| Crystal | Symmetry | System | Functional | Remark | Result | observed |
|---|---|---|---|---|---|---|
| Ga2CaO4 | P2_1/c, #14 | - | r²SCAN | - | bulk modulus B_0 84 GPa | - |
| NbSc4C4 | C2/m, #12 | - | r²SCAN | - | bulk modulus B_0 146 GPa | - |
| ordered Ba0.5Ca0.5TiO3 | Pmc2_1, #26 | - | HSE | - | computed lowest direct bandgap 3.86 eV | - |
| Be8Li2C3N2 | R-3m, #166 | - | r²SCAN | - | ρ_calc 2.42 g/cc; E_hull (compound itself excluded from the hull) 16 meV per atom; atomisation energy per atom 4.95 eV per atom | - |
| rock-salt CaTe | Fm-3m | - | r²SCAN+rVV10 | - | net magnetic moment μ 0.00 μ_B/atom | - |
| TaInSe2 | P-6m2, #187 | - | r²SCAN+rVV10 | with most of the surface rearranged | weighted surface energy of the Wulff shape 0.61 J/m2; Wulff shape flatness 1.91; equilibrium crystal shape (ECS) elongation 1; nanoparticle formation energy (size 5 nm) -0.623 eV per atom | - |
| KCuO | I4/mmm | - | HSE | - | average volume per atom 20.1 Å^3/atom | volume 19.82 Å³/atom (diffraction) |
| TiCaLi2O4 | Pnma, #62 | - | r²SCAN | - | net magnetic moment μ 0.00 μ_B/atom | - |
| (010) Ga3Pt9Er2 surface | C2/c, #15 | - | r²SCAN | - | vacuum work function 4.81 eV | - |
| BeCN2 | Cmc2_1, #36 | - | r²SCAN+rVV10 | - | computed lowest direct bandgap 2.51 eV | - |
| (0001) Pt10Co8Mn2B surface | R-3m, #166 | slab: large | r²SCAN | - | H2O adsorption energy using the regularized-restored SCAN (r²SCAN) functional -0.65 eV | - |
| (111) fluorite-type CoSi2 surface | - | slab: large | r²SCAN | - | r²SCAN ΔE_ads(H) -0.61 eV; r²SCAN ΔE_ads(S) -1.00 eV; r2SCAN adsorption energy of H relative to that of S 0.38 eV | - |
| Al2MgSe4 | I-4, #82 | - | r²SCAN+rVV10 | - | formation energy -1.15 eV per atom | - |
| (001) MoZnTeO6 surface | P2_12_12, #18 | - | r²SCAN+rVV10 | - | valence band maximum below the vacuum level 8.13 eV | - |
| Na3Mg2Zr8Cd3N4 | P-6m2 | - | r²SCAN | - | average volume per atom 20.0 Å^3/atom | - |
| Au3CuY3CaSi4 | Cmcm, #63 | - | r²SCAN | - | formation energy -0.76 eV per atom | - |
| V5TaBiGdO18 | P1, #1 | - | r²SCAN | - | ρ_calc 4.42 g/cc; E_hull (compound itself excluded from the hull) 76 meV per atom; atomisation energy per atom 6.01 eV per atom | - |
| FeSiAsP | Pnma, #62 | - | G0W0 with spin-orbit coupling | - | computed energy gap 0.56 eV | - |
| wurtzite AlN | - | - | r²SCAN | - | Wulff shape flatness 1; percentage of total facet area from the dominant form in the equilibrium morphology 38 %; weighted surface energy of the Wulff shape 2.76 J/m2; nanoparticle formation energy (size 5 nm) -1.398 eV per atom | - |
| Pt3Sn2 | Cmcm | - | r²SCAN | - | ρ_calc 14.46 g/cc; E_hull (compound itself excluded from the hull) 24 meV per atom; atomisation energy per atom 5.21 eV per atom; D(E_F) 0.35 per eV per atom | - |
| La3CsTeSe2 | P4/nmm, #129 | - | r²SCAN+rVV10 | - | formation energy -1.76 eV per atom | - |
| Y2N | R-3m | - | r²SCAN+rVV10 | - | interlayer sliding barrier 5.21 meV Å⁻²; interlayer slip barrier (harder-to-shear interface if there are two) 5.21 meV Å⁻² | - |
| K5GdO4 | Pmmn | - | HSE | - | computed energy gap 3.46 eV | - |
| (112) PtSbAs surface | Pnma, #62 | - | DFT-LDA | - | surface formation energy 0.97 J/m2 | - |